DFT results

Task: estimate the PBE result for Sn2CSi5 (Cm).
Answer: isotropic shear modulus μ (Hill approximation) 22.70 GPa and isotropic Young's modulus in the Voigt–Reuss–Hill (VRH) scheme 62.17 GPa

Q: What does SevenNet-l3i5 (machine-learned potential) give for TeTiO4 (Cmmm, #65)?
A: The isotropic shear modulus μ (Hill approximation) is 77.23 GPa and the isotropic Young's modulus in the Voigt–Reuss–Hill (VRH) scheme is 199.3 GPa.

Q: What does PET-MAD-S 1.6 (machine-learned potential) give for HfScH4 (R-3m, #166)?
A: The isotropic shear modulus μ (Hill approximation) is 59.57 GPa, the isotropic Young's modulus in the Voigt–Reuss–Hill (VRH) scheme is 149.1 GPa, the C11 is 190.0 GPa, the C12 is 67.09 GPa, the C13 is 45.47 GPa and the C33 is 202.9 GPa.

Q: What does GFN1-xTB (tight binding) give for Al4NPAs2 (Cm, #8)?
A: The isotropic shear modulus μ (Hill approximation) is 28.12 GPa, the isotropic Young's modulus in the Voigt–Reuss–Hill (VRH) scheme is 73.97 GPa, the Hill-averaged Poisson ratio is 0.315, the empirically estimated Vickers hardness is 4.246 GPa, the longitudinal wave velocity of the polycrystalline aggregate is 5.618 km s⁻¹ and the speed of sound (shear waves, polycrystal) is 2.917 km s⁻¹.

Task: estimate the SevenNet-0 (machine-learned potential) result for WVHf (Imma, #74).
Answer: isotropic shear modulus μ (Hill approximation) 28.40 GPa and isotropic Young's modulus in the Voigt–Reuss–Hill (VRH) scheme 81.01 GPa

Q: What does LDA give for Bi2NbTa (Imm2, #44) (remark: doubtful)?
A: The isotropic shear modulus μ (Hill approximation) is 54.12 GPa, the isotropic Young's modulus in the Voigt–Reuss–Hill (VRH) scheme is 142.9 GPa, the Hill-averaged Poisson ratio is 0.320, the longitudinal wave velocity of the polycrystalline aggregate is 3.953 km s⁻¹, the speed of sound (shear waves, polycrystal) is 2.034 km s⁻¹ and the Debye characteristic temperature from elastic data is 242.2 K.

Task: estimate the MACE-MPA-0+D3(BJ) (machine-learned potential) result for Al8Te3Se3S2 (P3m1).
Answer: isotropic shear modulus μ (Hill approximation) 14.29 GPa, isotropic Young's modulus in the Voigt–Reuss–Hill (VRH) scheme 36.79 GPa, C11 64.66 GPa, C12 22.65 GPa, C13 17.22 GPa and C33 32.56 GPa

Q: What does PET-OMat-S (machine-learned potential) give for SnSrS2 (P2_1/c, #14)?
A: The isotropic shear modulus μ (Hill approximation) is 18.03 GPa, the isotropic Young's modulus in the Voigt–Reuss–Hill (VRH) scheme is 45.53 GPa, the maximum phonon frequency at Γ (simulation cell) is 252.6 cm^-1, the Hill-averaged Poisson ratio is 0.262, the longitudinal wave velocity of the polycrystalline aggregate is 3.700 km s⁻¹ and the speed of sound (shear waves, polycrystal) is 2.100 km s⁻¹.

Q: What does PET-MAD-S 1.6 (machine-learned potential) give for Mg10SSe8Te (Cm)?
A: The isotropic shear modulus μ (Hill approximation) is 17.45 GPa, the isotropic Young's modulus in the Voigt–Reuss–Hill (VRH) scheme is 46.55 GPa, the Hill-averaged Poisson ratio is 0.334, the longitudinal wave velocity of the polycrystalline aggregate is 4.660 km s⁻¹, the speed of sound (shear waves, polycrystal) is 2.326 km s⁻¹ and the Debye characteristic temperature from elastic data is 260.2 K.

Task: estimate the SevenNet-0+D3(BJ) (machine-learned potential) result for GaScYN3 (P3m1, #156).
Answer: isotropic shear modulus μ (Hill approximation) 73.93 GPa, isotropic Young's modulus in the Voigt–Reuss–Hill (VRH) scheme 198.2 GPa, C11 297.3 GPa, C12 167.2 GPa, C13 147.5 GPa and C33 349.1 GPa

Q: What does GFN1-xTB (tight binding) give for zinc-blende GaN (F-43m) (at 10 GPa)?
A: The isotropic shear modulus μ (Hill approximation) is 56.86 GPa, the isotropic Young's modulus in the Voigt–Reuss–Hill (VRH) scheme is 150.5 GPa and the H − H(P63/mmc) is -200.3 meV/atom.
Measurements on GaN (F-43m) find a Young's modulus of 293 GPa (film, Berkovich nanoindentation). Measurements on GaN (hexagonal, P63mc) at ambient pressure find a shear modulus of 121 GPa (Voigt average of measured single-crystal stiffnesses).

Task: estimate the PBEsol result for SrAs2O6 (P-31m).
Answer: isotropic shear modulus μ (Hill approximation) 61.72 GPa, isotropic Young's modulus in the Voigt–Reuss–Hill (VRH) scheme 158.1 GPa, C11 277.4 GPa, C12 109.5 GPa and C13 57.62 GPa